First-principles data

formula & symmetry & case & functional & remark & result & measured \\
\hline
CoCu3 & Fm-3m, no. 225 & - & PET-OMat-S (machine-learned potential) & - & ΔH_f 0.20 eV per atom & - \\
Co3NiB2 & Fmm2, no. 42 & - & SevenNet-0 (machine-learned potential) & - & ΔH_f -0.28 eV per atom & - \\
Al2BN3 & - & freestanding sheet & HSE06@PBE & - & electron affinity 1.81 eV & - \\
Hf6C5 & C2/m, no. 12 & - & PET-MAD-S 1.6 (machine-learned potential) & without LO-TO splitting & highest optical phonon frequency at Γ 659 cm-1 & - \\
TaCo2 & Fd-3m, no. 227 & gold-on-cobalt substitution, 1/16 substitution & GGA-PBE & doubtful & net spin magnetisation per cell 3.72 μB & - \\
YGa2N3 & Cmc2_1, no. 36 & - & PET-OMat-S (machine-learned potential) & - & volume 13.5 Å^3/atom & - \\
cubic cobalt hexafluorozirconate & - & tantalum-on-zirconium substitution, 1/4 substitution & r²SCAN & - & spin polarisation near the Fermi level -91.08 %; net spin magnetisation per cell 11 μB; highest spin moment of any atom 2.453 μB & - \\
GaAlO3 & R3c, no. 161 & germanium-on-gallium substitution, 1/8 substitution & GGA-PBE & - & a-axis lattice constant 4.958 Å; cell length c 13.37 Å; average distance from the dopant site to its 6 nearest neighbors 2.083 Å; volumetric strain based on volume per atom 1.117 % & - \\
SnGeSi18 & Cm & - & BLYP & doubtful & electron effective mass m* 0.28 m0 & - \\
dhcp palladium & - & (10-10) surface plane, 9.5 Å thick film & GGA-PBEsol & - & average nearest-neighbor distance ⟨d_NN⟩ 2.691 Å; film thickness (nucleus to nucleus) 8.060 Å; min. internuclear distance 2.685 Å & - \\
Li2Mg2BiAs & Pmm2 & - & PBE+D3(BJ) & - & D(E) averaged from about 0.4 eV below to about 0.4 eV above E_F 0.136 states/eV per atom & - \\
CoFe & Cmmm & (100) surface, 8.4 Å film & GGA-PBEsol & - & surface energy σ 2.93 J m⁻² & - \\
1T-titanium ditelluride & - & freestanding sheet, number of layers: 2 & DFT-LDA & - & workfunction 5.04 eV & TiTe2 (1T-CdI2 type, P-3m1): work function = 5.5 eV ((001) face, very-low-energy electron diffraction) \\
Co2Ni & P-3m1, no. 164 & - & r²SCAN & - & total magnetic moment per atom 1.41 Bohr magnetons per atom & - \\
MgScGaO4 & Imma & neutral Ga vacancy, 28-atom cell & rSCAN & - & calculated largest E_g near the Fermi energy 3.020 eV; calculated occupied-unoccupied gap 0.000 eV & - \\
Si2GeN4 & P2_1/m, no. 11 & neutral germanium-site vacancy, supercell of 28 atoms & GGA-PBE & - & net spin magnetisation per cell 4 μB; highest spin moment of any atom 0.643 μB & - \\